First-principles data

Formula  Space group  Case  Functional  Remark  Result  experiment
ordered Cs0.25K0.75H  Pm-3m, #221  -  GW (G0W0 from PBE)  -  calculated energy gap 4.73 eV  -
sphalerite-type CdTe  -  biaxial ε_∥ = +1.5%, (001) plane  PBEsol  without LO-TO splitting  highest optical phonon frequency at Γ 140 cm^-1  unstrained CdTe (F-43m): highest zone-centre phonon 141 cm⁻¹ (Raman scattering)
α-Mg3Sb2  -  -  GW (G0W0 from PBE)  -  calculated lowest direct bandgap 1.673 eV  -
NbWC  Pmn21, #31  at the lattice parameters of VWC  PBEsol  -  electron-phonon interaction constant lambda 0.363; conduction-electron mean free path at 300 K 9.001 nm  -
α-cristobalite SiO2  -  -  PET-OMAD-S (machine-learned potential)  -  G_H 37.88 GPa; Hill-averaged Young's modulus 55.64 GPa; energy relative to the P3121 phase 0.02 meV/atom; Poisson's ratio (Voigt–Reuss–Hill average) -0.266; longitudinal wave speed c_L in a polycrystal 5.288 km/s; v_t (polycrystal) 4.113 km/s  shear modulus 39.1 GPa (low cristobalite), Young's modulus 65 GPa (low cristobalite, 296 K), Poisson's ratio -0.16 (α-cristobalite, average over directions); SiO2 (amorphous, fused quartz): longitudinal speed of sound 5.96 km/s (isotropic glass), transverse speed of sound 3764 m/s
ordered AlP0.5Sb0.5  P-4m2, #115  -  PBEsol  without LO-TO splitting  highest optical phonon frequency at Γ 383 cm^-1  -
half-Heusler TiNiGe  F-43m  at 12 GPa  AM05  -  harmonic average of the effective mass of holes over crystal directions 0.879 m_e  -
NaNCO  R3m  -  SCAN  -  calculated lowest direct bandgap 5.130 eV  -
B2NP  Amm2  -  PBE+D3(BJ)  without LO-TO splitting  highest optical phonon frequency at Γ 1388 cm^-1  -
Ti  P6/mmm, #191  biaxial ε_∥ = -1%, (0001) plane  PBEsol  -  electronic density of states near the Fermi level (within about 0.2 eV) 0.952 states/eV per atom; Fermi velocity averaged over the Fermi surface 2.481 10⁵ m/s; isotropically averaged Drude plasma energy 3.535 eV; ω_p (basal plane) 3.546 eV; c-axis Drude plasma frequency 3.512 eV; orientation-averaged ρλ product 12.54 10⁻¹⁶ Ω m²  unstrained Ti (P63/mmc): plasma energy 2.52 eV (Drude fit by eye to infrared optical constants)
Pd  Fm-3m, #225  biaxial ε_∥ = +1.5%, (001) plane  WC  -  electronic density of states near the Fermi level (within about 0.2 eV) 2.141 states/eV per atom; Fermi velocity averaged over the Fermi surface 2.948 10⁵ m/s; isotropically averaged Drude plasma energy 7.360 eV; ω_p (basal plane) 7.366 eV; c-axis Drude plasma frequency 7.348 eV; orientation-averaged ρλ product 4.128 10⁻¹⁶ Ω m²  unstrained Pd (Fm-3m): plasma energy 6.5 eV (crystalline, Drude fit), plasma energy 5.5 eV, plasma energy 6.5 eV (crystalline, Drude range up to 0.16 eV, damping 0.16 eV, optical)
fluorite-type PtSn2  -  -  rSCAN  -  volume 22.7 Å3/atom  volume 22.19 Å³/atom (diffraction)
TaGa3  I4/mmm  -  r2SCAN  -  electronic density of states near the Fermi level (within about 0.2 eV) 0.158 states/eV per atom; isotropically averaged Drude plasma energy 2.454 eV; ω_p (basal plane) 2.444 eV; c-axis Drude plasma frequency 2.472 eV; orientation-averaged ρλ product 43.14 10⁻¹⁶ Ω m²; product of resistivity and electron mean free path in the ab plane 48.29 10⁻¹⁶ Ω m²  -
tetragonal CaSi2  -  -  PBEsol  -  theoretical density 2.660 g/cm3; mean distance to the closest neighbouring atom 2.548 Å; lattice constant a 4.223 Å; cell length c 13.48 Å; ⟨d⟩ from the Ca site to its 12 NNs 3.154 Å  density 2.58 g/cm³ (α-ThSi2 type, high-pressure high-temperature synthesised form, X-ray diffraction), a = 4.283, c = 13.52 Å (tetragonal)
LuAuGe  P63mc, #186  -  PBEsol  doubtful  electron-phonon resistivity at 300 K 69.3 μΩ-cm  resistivity 90 μΩ cm (polycrystal, 300 K)
WMoC  I-4m2, #119  -  PBEsol  -  lowest zone-center optical phonon frequency (negative if imaginary) 132.5 cm^-1; ab-plane electron-phonon resistivity at 300 K 20.16 μΩ-cm; phonon-limited resistivity along the c axis at 300 K 25.18 μΩ-cm; electron-phonon interaction constant lambda 0.458; conduction-electron mean free path at 300 K 5.877 nm  -
ZrRu3  Pm-3m, #221  -  RPBE+SOC  -  electronic density of states near the Fermi level (within about 0.2 eV) 1.073 states/eV per atom; Fermi velocity averaged over the Fermi surface 4.693 10⁵ m/s  -
galena (PbS)  Fm-3m  at 2 GPa  GW (G0W0 from PBE)  -  calculated energy gap 0.48 eV  PbS (NaCl type, Fm-3m) at ambient pressure: band gap 0.42 eV
hexagonal NbB2  -  +2% biaxial strain parallel to (11-20), zero out-of-plane strain  PBEsol  -  electronic density of states near the Fermi level (within about 0.2 eV) 0.361 states/eV per atom; Fermi velocity averaged over the Fermi surface 7.836 10⁵ m/s; isotropically averaged Drude plasma energy 8.236 eV; orientation-averaged ρλ product 6.217 10⁻¹⁶ Ω m²; strain energy E_s 15.87 meV/atom; mean in-plane stress σ_∥ (positive = tensile) 13.33 GPa  -
fcc Cu  -  -  PBEsol  -  incompressibility 172 GPa  bulk modulus 131 GPa
HfAl2  P6/mmm  -  r2SCAN  doubtful  electronic density of states near the Fermi level (within about 0.2 eV) 0.418 states/eV per atom  -
Al4PAsSb2  I-42m, #121  -  MS2  -  formation enthalpy -0.41 eV per atom  -
half-Heusler ScNiSb  -  -  r2SCAN  -  volume 18.7 Å3/atom  -
GaAlO3  R3m, #160  biaxial ε_∥ = +1%, (0001) plane  PBE+D3(BJ)  -  elastic stiffness constant C13 106.6 GPa; elastic stiffness constant C33 61.44 GPa; elastic stiffness constant C44 59.41 GPa; strain energy E_s 1.655 meV/atom; Poisson's ratio (Voigt–Reuss–Hill average) 0.332; longitudinal wave speed c_L in a polycrystal 5.466 km/s  -
PbAs2O6  P-31m, #162  -  LDA  -  volume 12.4 Å3/atom  -
cubic BSb  -  -  PBEsol  -  calculated lowest direct bandgap 2.648 eV  -
cubic ZnTe  -  -  LDA  -  volume 26.7 Å3/atom  volume 28.08 Å³/atom (diffraction)
K4Cl3F  Pm-3m, #221  -  PBE  -  m_e* 0.49 m_e  -
Ti2CuIn  I4/mmm, #139  -  MACE-MPA-0 (machine-learned potential)  without LO-TO splitting  highest optical phonon frequency at Γ 234 cm^-1  -
zinc-blende GaP  F-43m  -3% biaxial strain in the (111) plane  PBEsol  -  low-frequency dielectric constant 12.2  unstrained GaP (cubic, F-43m): static permittivity 11.1
AgAl3  P63/mmc  -  PET-OMat-S (machine-learned potential)  -  volume 18.5 Å3/atom  -
Ba2BeN2  I4/mmm, #139  -  PBE+D4  -  formation enthalpy -0.82 eV per atom  -